compound; symmetry; case; measured; functional; remark; result
Ti2Nb3N5; R-3m; -; -; MACE-MPA-0 (machine-learned potential); -; "G_VRH 120.7 GPa; Young's modulus E in the Hill approximation 318.4 GPa; C11 471.9 GPa; C12 192.0 GPa; C13 247.4 GPa; C33 338.4 GPa"
hcp Rh; -; +1.6% uniaxial strain along [11-20]; unstrained Rh (Fm-3m): volume 13.75 Å³/atom (diffraction); PBEsol; -; atomic volume 14 Å3/atom
InGa2Al3N6; Cm; at 16 GPa; -; PW91; -; electron effective mass 0.25 mₑ
AlGaO3; Cm; -; AlGaO3 (alloy, R-3c): band gap 6.45 eV (film, XPS energy-loss onset); GW (G0W0 from PBE); -; calculated E_gap 5.8 eV
TiNb2N3; I4/mmm; -; -; PBEsol; -; DOS within ~0.2 eV of EF 0.463 states/eV per atom
HgGa2S4; Fmm2; -; -; PBE; doubtful: it includes the strain energy of another functional's geometry; relative energy vs. I-4 ordering 5.079 meV per atom
VNi5Co4; P4/mmm; -; -; PBEsol; -; atomic volume 11 Å3/atom
MnBiS2Cl; C2/m; -; -; SCAN; -; net spin moment 1.0 μB per atom